Simulation summary

[GW (G0W0 from r2SCAN)] orthorhombic lithium manganese(III) oxide (LiMnO2) (Fddd): calculated widest gap near the Fermi level = 3.274 eV, calculated gap between filled and empty levels = 3.274 eV
[r2SCAN] tetragonal Pb5S3Se2 (1 1 0) (I4/mmm), 12.0 Å thin film: surface energy = 0.2 J/m²
[AM05] Cs2In2As2O (C2/m), (010) surface, 8.7 Å film (remark: doubtful: it includes the strain energy of another functional's geometry): surface energy = 0.5 J/m²
[PBEsol] trigonal InAl3PAs3 (P3m1), neutral aluminum vacancy (V_Al) (site 1 of 3), supercell size: 32 atoms (remark: doubtful: the moment doesn't fit the electron count, so bands are partly filled on this k-mesh): net spin moment of the cell = 1.113 μB, largest spin moment on one atom = 0.226 μB
[r2SCAN] Ga2SSe2 (Cm), (010) surface, 7.5 Å film: ionization energy = 6.3 eV
[SOGGA] rhombohedral SrMg2ScAu4 (R-3m), neutral scandium on the gold site (Sc_Au) (4-fold site), supercell size: 32 atoms: density of states within about 0.4 eV of the Fermi level = 0.570 states/eV per atom
[r2SCAN+D3(BJ)] rhombohedral barium stannate (BaSnO3) (R-3), (11-20) slab, 11.4 Å thin film: ionization energy = 5.8 eV; vs experiment: BaSnO3 (Pm-3m): ionisation energy = 7.01 eV
[MS0] tetragonal K2CaMgAs2 (P-4m2), silicon on the arsenic site (Si_As), 1 in every 8 substituted: net spin moment of the cell = 1 μB, largest spin moment on one atom = 0.204 μB
[PBEsol] cubic MgYPdAg (1 1 0) (F-43m), 7.2 Å thin film (remark: doubtful): density of states within about 0.2 eV of the Fermi level = 0.674 states/eV per atom
[r2SCAN] tetragonal RuPt4Pd3 (1 0 0) (I4/mmm), 5.8 Å thin film: work function = 5.3 eV
[PBEsol] RbO2F2 (C2/m), (100) surface, 6.7 Å film: surface energy = 0.0 J/m²
[OFR2] trigonal Ba3Se2Po (P-3m1), neutral selenium on the polonium site (Se_Po), 24-atom host supercell, chemical potentials taken from the elemental phases (remark: doubtful: it includes the strain energy of another functional's geometry): formation energy = -1.0 eV
[r2SCAN] rhombohedral LaYBi2 (11-20) (R-3m), 4.5 Å thin film: electron affinity = 3.3 eV
[HSE06] Sr3Co2O4Cl2, film with its surfaces parallel to the (101) planes, around 8 Å in thickness: ionization energy = 4.5 eV
[MACE-MPA-0 (machine-learned potential)] Ta2AuAl (P4/mmm): lowest optical phonon at the zone centre (negative if imaginary) = 75.93 cm⁻¹
[HSE06] cubic TaIrGe (1 1 0) (F-43m), 6.3 Å thin film: calculated band gap = 0.0 eV; vs experiment: bulk TaIrGe (cubic half-Heusler (LiAlSi-type), F-43m): band gap = 1.64 eV (ceramic, 300 K, UV-vis diffuse reflectance)
[r2SCAN] ScHfRhCo (F-43m), (110) surface, 6.7 Å film: magnetic moment = 0.2 μB per atom
[rVV10] monoclinic Ge2SbS3 (P2_1/m), nanosheet, 2-layer stack: cleavage energy = 0.5 J/m²
[r2SCAN] orthorhombic dicalcium cuprate (Ca2CuO3) (Immm), (1 0 0) slab, 9.7 Å thin film: mean distance to the nearest neighbour = 2.011 Å, distance between the film's outermost nuclei = 8.054 Å, shortest distance between two atoms = 1.892 Å
[PBEsol] cubic Cs2CrF6 (Fm-3m): magnetic moment = 0.2 μB per atom
[HSE06] α-quartz silica (P3_221), iron on the silicon site (Fe_Si), 1 in every 9 substituted: substitution energy = 6.4 eV
[MACE-MPA-0 (machine-learned potential)] Ba6O5F (C2/m), P substituting for O (site 2 of 3), 1 in 15: substitution energy = 4.0 eV
[HSE06] orthorhombic Y3RhPd2InSn2 (1 1 0) (Amm2), 5.3 Å thin film: work function = 3.6 eV
[PBEsol] zincblende SiGe (F-43m), rhenium on the silicon site (Re_Si), 1 in every 27 substituted: calculated gap between filled and empty levels = 0.000 eV